Simulation summary

Formula	Symmetry	System	Theory	Remark	Result	expt.
Sn$_2$InCuP$_4$	I-4	-	PET-MAD-S 1.6 (machine-learned potential)	-	stiffness matrix element C44 45.73 GPa; Poisson's ratio (Voigt–Reuss–Hill average) 0.293; polycrystalline P-wave velocity 4.844 km/s; v$_t$ (polycrystal) 2.623 km/s; Debye temperature Θ$_D$ from the average sound velocity 304.4 K	-
SnSeTe	R3m	-	PBE+D3(BJ)	-	density ρ 6.622 g/cm³; mean nearest-neighbour distance 2.926 Å; unit cell dimension a 4.012 Å; unit-cell edge length c 17.55 Å; average distance from the Sn site to its 6 nearest neighbors 2.955 Å	-
SiGe	P21/m	-2% biaxial strain in the (001) plane	MACE-MPA-0 (machine-learned potential)	-	strain energy 9.256 meV/atom; mean biaxial stress (tension positive) -3.480 GPa	-
fluorite cadmium fluoride	-	under uniaxial strain of -3% in the [110] direction	GW (G0W0@PBE)	-	calculated minimum direct band gap 6.101 eV	unstrained CdF2 (Fm-3m): smallest direct gap = 8.7 eV
BiSbTe3	Cm	Cm order with 56% unlike pairs	PBE+D3(BJ)	-	formation energy -0.2 eV atom⁻¹	-
CsCl-type HgLa	-	-	PBEsol	-	formation energy -0.5 eV atom⁻¹	-
Bi$_3$As$_5$	R3m	-	MACE-MPA-0 (machine-learned potential)	doubtful: it relaxed to a cell whose proportions differ from the given one's by over 8%	formation energy 0.0 eV atom⁻¹	-
SrNi3O4	R-3c	-	PBE+U	-	formation energy -1.4 eV atom⁻¹	-
wurtzite ZnS	P63mc	-0.5% uniaxial strain along [0001]	PBE	-	lowest zone-center optical phonon frequency (negative if imaginary) 66.35 cm^-1; ε$_∞$ (isotropic average) 5.843; mean long-wavelength refractive index 2.417; birefringence (n$_e$ − n$_o$) 0.019	unstrained ZnS (wurtzite, P63mc): size of the birefringence = 0.004 (single crystal, at 1400 nm); unstrained ZnS (zincblende, F-43m): electronic permittivity = 5.07, refractive index = 2.37 (average index)
HfZrNb2Si4	Pmmm	-	PET-OMat-S (machine-learned potential)	-	mean atomic volume 17 A^3/atom	-
GaCdCuO$_3$	P3m1	under 12 GPa pressure	r2SCAN	doubtful: the average over energy may be far from the value at the Fermi level itself, and can even change the other way	mean density of states in a window of roughly ±0.2 eV centred on E$_F$ 0.657 states/eV per atom	-
TaWRe2P4	Amm2, no. 38	-	r2SCAN	-	density ρ 12.30 g/cm³; mean nearest-neighbour distance 2.446 Å; unit cell dimension a 3.243 Å; cell parameter along the b axis 6.349 Å; unit-cell edge length c 11.29 Å; average distance from the Re site to its 6 nearest neighbors 2.454 Å	-